At the r²SCAN+rVV10, from the optical spectrum level, Hg7Se2 (P-4m2) shows a plasma frequency of the Drude term of 3.62 eV.
At the r²SCAN level, Ga12Sc7Y9La3SbO48 (R3) shows a net magnetization of 0.0 Bohr magnetons per atom.
According to r²SCAN0, Re5La3O22 (R-3) has a theoretical Eg^dir of 3.00 eV, a calculated density of 5.79 g/cm3 and a signed distance to the hull of all other phases (positive above) of 71 meV/atom.
At the r²SCAN level, GaZn2Ba6 (Fmmm) shows a r2SCAN resistivity of a square wire of width 8 nm at 300 K, including any spin-orbit correction of 63.4 μΩ cm, a Drude momentum relaxation time of electrons at 300 K in r2SCAN, with any spin-orbit coupling correction included of 10.7 fs, a r2SCAN Ziman electron-phonon resistivity at 77 K, SOC-corrected where applicable of 12.02 μΩ cm, an unscreened plasma frequency (r2SCAN, spin-orbit corrected where applicable) of 2.92 eV, a temperature coefficient of the phonon-limited resistivity at 300 K (r2SCAN, with any spin-orbit correction) of 0.340 % per K and a ratio of the largest to the smallest principal resistivity of 1.70.
According to HSE06+D3, of the electrons alone, at long wavelengths, MoSe2 (P63/mmc) has a Δn of 1.116 and a refractive index n of 3.647. In the lab, it shows a size of the birefringence of 1.44 (layered, uniaxial, at 1550 nm, optically negative, spectroscopic ellipsometry) and a refractive index of 4.8 (2H, at 630 nm, Kramers-Kronig reflectivity).
According to r²SCAN, the (021) surface of Hg2Ga4GeSiP8 (P2) has a γ_surf of 0.7 J/m2.
According to r²SCAN with the coupling to phonons, BeTaTe (Cmcm) has an electronic specific heat coefficient γ calculated with r2SCAN of 5.07 mJ/(mol K²).
According to r²SCAN, the (0001) surface of BiDy6O12 (R-3) has a γ_surf of 0.9 J/m2.